K2NaNbSe4 (I-42m)
functional: DFT (LDA)
elastic stiffness c13: 9.88 GPa
elastic stiffness c33: 48.84 GPa
elastic stiffness c44: 0.98 GPa
ν_VRH: 0.394

YLuSi2O7 (C2)
functional: hybrid DFT (HSE06)
calculated electronic band gap: 6.57 eV

HfNb2Mo3 (P4/mmm)
functional: DFT (r2SCAN)
mass density: 10.52 g/cm3
mean distance to the closest neighbouring atom: 2.789 Å
lattice constant a: 3.235 Å
lattice constant c: 9.837 Å
average of the 8 shortest interatomic distances from the Hf site: 2.878 Å

NaAuI2 (P63/mmc)
functional: DFT (r2SCAN)
direction-averaged optical dielectric constant: 3.300
long-wavelength index of refraction (isotropic average): 1.817
refractive index difference ne − no: 0.459

Sr2PdPt (R3m)
functional: hybrid DFT (HSE06)
atomic volume: 34.1 Å^3/atom

HfSiC2 (Cm), in the TiSiC2 lattice
functional: hybrid DFT (HSE06)
remark: doubtful: a control may not isolate what it is meant to, or may not be quite as described
calculated lowest direct band-gap energy E_dir: 1.501 eV

ZrVI6 (P-31m), at 2 GPa
functional: PET-OMat-S+D3(BJ) (machine-learned potential)
remark: not the ground state
atomic volume: 32.1 Å^3/atom

CsHS (P21/m)
functional: DFT (r2SCAN)
atomic volume: 31.1 Å^3/atom

In3AlN3P (P3m1)
functional: SevenNet-0 (machine-learned potential)
atomic volume: 17.1 Å^3/atom

FeCd2Ag (P4/mmm), (001) plane strained biaxially by +3%
functional: PBEsol+DMFT
largest local d moment surviving at long times in the paramagnet: 2.262 μ_B
largest instantaneous d-shell moment m_inst: 2.503 μ_B

SrHSI (P63mc), on the lattice of SrHSBr
functional: MN15
calculated lowest direct band-gap energy E_dir: 5.923 eV

HfZr2Zn3 (P4/mmm)
functional: hybrid DFT (HSE06)
calculated electronic band gap: 0.00 eV

Mg4CuZn (I422)
functional: DFT (r2SCAN)
calculated electronic band gap: 0.00 eV

spinel silicon nitride
functional: hybrid DFT (HSE06)
remark: doubtful: it includes the strain energy of another functional's geometry
ΔHf: -1.10 eV atom⁻¹
experiment: formation enthalpy = -776 kJ/mol, or -1.149 eV/atom (powder, oxide melt drop solution calorimetry)

Ir7Ga (Fm-3m)
functional: DFT (r2SCAN)
electronic density of states near the Fermi level (within about 0.2 eV): 0.841 states/eV per atom

Ta2Nb4MoW5 (I4/mmm)
functional: DFT-PBEsol
ΔHf: -0.08 eV atom⁻¹

Ba2BiSbO6 (C2/m)
functional: SevenNet-l3i5 (machine-learned potential)
atomic volume: 16.2 Å^3/atom
experiment: volume = 15.54 Å³/atom (diffraction)

Ru3WO8 (Immm)
functional: DFT (r2SCAN)
ΔHf: -1.47 eV atom⁻¹

Na2LiRhH6 (P-3m1), (0001) plane strained biaxially by +0.8%
functional: RS-DDH
calculated lowest direct band-gap energy E_dir: 5.747 eV

InGa3P4 (P3m1), -3.6% biaxial strain in the (10-10) plane
functional: DFT (r2SCAN)
remark: doubtful
direction-averaged optical dielectric constant: 9.181
long-wavelength index of refraction (isotropic average): 3.030

indium oxide (In2O3) (C2/m)
functional: DFT (r2SCAN)
atomic volume: 12.2 Å^3/atom
experiment: In2O3 (R-3c): volume = 12.61 Å³/atom (diffraction)

Y2FeZnC (P4/mmm)
functional: HSE12s
atomic volume: 17.7 Å^3/atom

CoNi2Cd3 (P4/mmm)
functional: DFT (r2SCAN)
atomic volume: 14.5 Å^3/atom

V4AlC2P (P-6m2)
functional: PET-OMAD-S (machine-learned potential)
atomic volume: 11.3 Å^3/atom